Computed values

Compound & Space group & System & Functional & Remark & Result & experiment \\
\hline
V2Nb & Fd-3m, cubic & - & DFT (PBEsol) & - & atomic volume 14.7 A^3/atom & - \\
PdV & Pmma, orthorhombic & - & DFT (r2SCAN) & - & atomic volume 13.9 A^3/atom & - \\
PdPt & R-3m & - & DFT (r2SCAN) & - & atomic volume 15.1 A^3/atom & - \\
AgAlS2 & P3m1 & +1% biaxial strain in the (10-10) plane, other dimensions held & SCAN+rVV10 & - & strain-induced change in total energy 2.320 meV/atom; average in-plane stress (σxx + σyy)/2 (tensile > 0) 2.137 GPa & - \\
Mo2H & I4_1/amd, tetragonal & - & PBEsol+DMFT & - & computed band gap Eg 0.00 eV & - \\
PbCaSO6 & P312, trigonal & - & DFT-LDA & - & Debye temperature from elastic constants 431.8 K & - \\
ZnZrSc & P4/nmm, tetragonal & - & DFT (PBEsol) & - & bulk modulus 85 GPa & - \\
AsTe2 & C2/m & - & DFT (r2SCAN) & - & shortest Te nearest-neighbour distance 2.612 Å; first-shell Te bond distance (max.) 3.251 Å & - \\
GaZn2Ca3 & P4/mmm, tetragonal & - & DFT (r2SCAN) & - & density of states within about 0.2 eV of the Fermi energy 0.485 states/eV per atom & - \\
Ga6Co3RuFe2 & C2/m, monoclinic & - & DFT (PBEsol) & - & density of states within about 0.4 eV of the Fermi energy 0.891 states/eV per atom; G_VRH 97.92 GPa; isotropic Young's modulus in the Voigt–Reuss–Hill (VRH) scheme 253.2 GPa; highest Γ-point phonon frequency of the simulation cell 311.8 cm^-1; largest single-site spin moment (m_max) 0.170 Bohr magnetons; ν (Hill average) 0.293 & - \\
inverse Heusler AlFeMn2 & - & - & MACE-MPA-0 (machine-learned potential) & without LO-TO splitting & highest phonon wavenumber at q = 0 (without LO–TO splitting) 304 cm^-1 & - \\
PbAgTeF & P4/nmm, tetragonal & at 6 GPa & DFT (r2SCAN) & - & lowest ω_opt(Γ) (< 0 if imaginary) 47.93 cm^-1; average electronic part of the relative permittivity 10.24; static refractive index n(0) averaged over directions 3.201 & - \\
ordered Ta0.5Nb0.5Cr2 & F-43m, cubic & - & MS-B86bl & - & atomic volume 13.5 A^3/atom & - \\
KRbRuS2Cl4 & I-4m2 & - & DFT (PBEsol) & - & ΔHf -0.92 eV atom⁻¹ & - \\
MgCd5SSe5 & R3, rhombohedral & - & PET-MAD-S 1.6 (machine-learned potential) & - & second-order elastic constant C44 11.05 GPa; ν (Hill average) 0.369; polycrystalline P-wave velocity 3.693 km s⁻¹; shear sound speed (polycrystalline) 1.682 km s⁻¹; Debye temperature from elastic constants 186.5 K & - \\
ZnLiCu2La4Si4 & Imm2, orthorhombic & - & hybrid DFT (HSE06) & - & ΔHf -0.67 eV atom⁻¹ & - \\
Ca4N2ClI & P-6m2, hexagonal & -3% uniaxial strain along [11-20], other dimensions held & DFT (r2SCAN) & - & computed band gap Eg 2.59 eV & - \\
VSi2C3 & P3m1, trigonal & - & PET-OMat-S (machine-learned potential) & - & atomic volume 10.9 A^3/atom & - \\
alpha-MoTe2 & - & +2% uniaxial strain along [11-20] & r2SCAN+rVV10 & - & atomic volume 26.1 A^3/atom & unstrained MoTe2 (P63/mmc): volume 24.96 Å³/atom (diffraction) \\
Al2Pt5Gd & I4/mmm, tetragonal & - & DFT (PBEsol) & - & density of states within about 0.2 eV of the Fermi energy 0.227 states/eV per atom; spin polarisation near the Fermi level -3.97 %; G_VRH 72.48 GPa; isotropic Young's modulus in the Voigt–Reuss–Hill (VRH) scheme 193.3 GPa; second-order elastic constant C11 274.1 GPa; second-order elastic constant C12 150.4 GPa & - \\
ZnHgCd2Se3S & Pmm2, orthorhombic & - & Stillinger-Weber (force field) & - & bulk modulus 61 GPa & - \\
InZnIrZr & F-43m, cubic & +2% uniaxial strain along [110] & hybrid DFT (HSE06) & - & strain-induced change in total energy 1.207 meV/atom; axial stress under uniaxial loading (tensile positive) 1.309 GPa & - \\
LiFeF4 & Cmmm & - & WC & doubtful: it includes the strain energy of another functional's geometry & ΔHf -2.36 eV atom⁻¹ & - \\
TlNaFr2F6 & Fm-3m, cubic & - & r2SCAN+D4+SOC & - & atomic volume 18.7 A^3/atom & - \\